First-principles data

MnP-type NiGe by rev-vdW-DF2 => mean atomic volume 13.5 Å3/atom [observed: volume 13.40 Å³/atom (diffraction)]
Mo2SeTe3 (Pm) by HSE06+D3(BJ) => mean atomic volume 22.4 Å3/atom